## RbTlGeOSeS [C2/m]
r2SCAN+SOC results
SOC-corrected r2SCAN band gap: 2.25 eV

## B1 lithium chloride
DFT (r2SCAN) results
bulk modulus: 35 GPa
observed: bulk modulus = 31.68 GPa (NaCl structure, 298 K, from single-crystal elastic constants)

## LaTa$_{2}$O$_{5}$N [Pc]
hybrid DFT (HSE06) results
computed E$_{gap}$: 3.5 eV

## CoMnO4 [C2/c]
r2SCAN+U results
effective mass of holes at 10° to the ab-plane normal: 2.3 m₀
hole effective mass along the b axis: 10 m₀
m* of holes at 10° from the a-axis: 11 m₀

## Pr$_{2}$Sc$_{3}$Si$_{4}$ [Pnma]
DFT (r2SCAN) results
net non-4f magnetic moment: 0.00 μB per formula unit

## Ca$_{5}$AgGa$_{2}$ [I4/mcm]
DFT (r2SCAN) results
intraband plasma frequency: 2.32 eV
root-mean-square Fermi velocity: 2.92 ×10⁵ m/s
ρ$_{0}$ × λ: 29.4 ×10⁻¹⁶ Ω m²
smallest principal plasma frequency: 2.11 eV
maximum Drude plasma frequency: 2.69 eV
figure of merit ρλ along the optimal transport axis: 25.0 ×10⁻¹⁶ Ω m²

## Sr$_{2}$MgAl$_{2}$ [Immm]
DFT (r2SCAN) results
net spin moment: 0.1 μB/atom

## (PCl$_{6}$)(P$_{5}$N$_{4}$Cl$_{12}$) [P2$_{1}$/m]
r2SCAN+rVV10 results
shortest P–N bond length: 1.53 Å
shortest P–Cl bond length: 1.98 Å

## Sc$_{6}$IrCu$_{5}$ [Cmmm]
DFT (r2SCAN) results
bare Drude plasma energy: 4.30 eV
lowest principal unscreened plasma frequency: 3.88 eV
position of the lowest plasmon resonance: 13.14 eV
LSPR quality factor −ε′/ε″ (λ = 633 nm): 0.36
solar absorptivity of the opaque material: 42 %
light transmittance τ$_{v}$ of a 10 nm layer: 48 %

## Tl$_{2}$PbCu(NO$_{2}$)$_{6}$ [Fmmm]
r2SCAN+U results
cell volume per atom: 14 Å3/atom
observed: Tl2PbCu(NO2)6 (Fm-3): volume = 14.06 Å³/atom (diffraction)

## PbInSeI [R3m]
r2SCAN shifted to the HSE06 gap+SOC results
long-wavelength refractive index: 3.49
high-frequency relative permittivity: 12.2
n at 589 nm: 3.91
birefringence in the long-wavelength limit: 0.228
birefringence value (Δn) at λ = 589 nm: 0.260
direct optical absorption onset E$_{onset}$ at 1 μm⁻¹: 0.98 eV

## Ca2AcNbN4 [Pmn21]
DFT (r2SCAN) results
electron band mass: 0.73 m₀

## Sc3As [I-4]
DFT (r2SCAN) results
number of electrons in occupied 3d states per Sc atom: 1.9
normalized first moment of the occupied Sc 3d projected density of states about E$_{F}$: -1.27 eV
number of electrons in occupied 4s states per As atom: 1.6
normalized first moment of the occupied As 4s projected density of states about E$_{F}$: -11.60 eV
number of electrons in occupied 4p states per As atom: 4.1
normalized first moment of the occupied As 4p projected density of states about E$_{F}$: -3.73 eV

## montroydite (mercuric oxide)
r2SCAN+rVV10 results
Bader volume averaged over Hg sites: 19.8 Å^3
Bader volume averaged over O sites: 12.2 Å^3

## (H3O)2ZrF6 [C2/c]
r2SCAN+rVV10 results
energy separation between the two highest valence bands: 0.00 eV

## Li2BaGeSe2S2 [C2]
DFT (r2SCAN) results
number of electrons in occupied 5p states per Ba atom: 6.0
barium 5p band centre (filled states only, valence band top at zero): -12.13 eV
number of electrons in occupied 4s states per Ge atom: 1.2
germanium 4s band centre (filled states only, valence band top at zero): -9.48 eV
number of electrons in occupied 4p states per Ge atom: 2.2
number of electrons in occupied 4p states per Se atom: 4.9